Simulation summary

## Cu2Al7 [P-31m]
PBEsol results
remark: doubtful
phonon-limited basal-plane resistivity at 300 K: 5.682 micro-ohm cm
electron-phonon coupling parameter: 0.422

## IrAl6Si2 [#189]
r2SCAN results
phonon-limited basal-plane resistivity at 300 K: 19.49 micro-ohm cm
c-axis electron-phonon resistivity at 300 K: 8.640 micro-ohm cm
electron-phonon coupling parameter: 0.321
300 K electron mean free path: 14.21 nm

## CaZrPd2 [P4/mmm]
r2SCAN results
phonon-limited basal-plane resistivity at 300 K: 15.07 micro-ohm cm
c-axis electron-phonon resistivity at 300 K: 26.11 micro-ohm cm
electron-phonon coupling parameter: 0.309
300 K electron mean free path: 7.810 nm

## SrPd2GeP [#107]
r2SCAN results
phonon-limited basal-plane resistivity at 300 K: 39.52 micro-ohm cm
c-axis electron-phonon resistivity at 300 K: 17.29 micro-ohm cm
electron-phonon coupling parameter: 0.505
300 K electron mean free path: 5.540 nm

## ordered TiIn0.5Ga0.5 [#123]
PBEsol results
phonon-limited basal-plane resistivity at 300 K: 13.42 micro-ohm cm
c-axis electron-phonon resistivity at 300 K: 59.35 micro-ohm cm
electron-phonon coupling parameter: 0.261
300 K electron mean free path: 7.398 nm

## MgPtPd2 [#123]
r2SCAN results
phonon-limited basal-plane resistivity at 300 K: 12.73 micro-ohm cm
c-axis electron-phonon resistivity at 300 K: 9.714 micro-ohm cm
electron-phonon coupling parameter: 0.383
300 K electron mean free path: 8.879 nm

## Ti2MoAlC2 [#156]
r2SCAN results
phonon-limited basal-plane resistivity at 300 K: 35.79 micro-ohm cm
c-axis electron-phonon resistivity at 300 K: 88.63 micro-ohm cm
electron-phonon coupling parameter: 0.354
300 K electron mean free path: 5.368 nm

## Ti4AsN2S [#187]
r2SCAN results
phonon-limited basal-plane resistivity at 300 K: 22.15 micro-ohm cm
c-axis electron-phonon resistivity at 300 K: 27.92 micro-ohm cm
electron-phonon coupling parameter: 0.318
300 K electron mean free path: 7.565 nm

## BaScSb [P4/nmm]
PBEsol results
remark: doubtful
phonon-limited basal-plane resistivity at 300 K: 139.8 micro-ohm cm
c-axis electron-phonon resistivity at 300 K: 233.9 micro-ohm cm
electron-phonon coupling parameter: 0.719
300 K electron mean free path: 2.775 nm

## PtNiSi [#129]
r2SCAN results
phonon-limited basal-plane resistivity at 300 K: 9.364 micro-ohm cm
c-axis electron-phonon resistivity at 300 K: 11.80 micro-ohm cm
electron-phonon coupling parameter: 0.115
300 K electron mean free path: 29.86 nm
experiment: PtNiSi (P-62m): resistivity = 273 μΩ cm (polycrystal, 300 K, four-probe)

## Mo2GaC [#187]
r2SCAN results
phonon-limited basal-plane resistivity at 300 K: 24.04 micro-ohm cm
c-axis electron-phonon resistivity at 300 K: 62.05 micro-ohm cm
electron-phonon coupling parameter: 0.615
300 K electron mean free path: 4.289 nm

## CaInAl [#189]
r2SCAN results
phonon-limited basal-plane resistivity at 300 K: 52.47 micro-ohm cm
c-axis electron-phonon resistivity at 300 K: 24.93 micro-ohm cm
electron-phonon coupling parameter: 0.423
300 K electron mean free path: 7.214 nm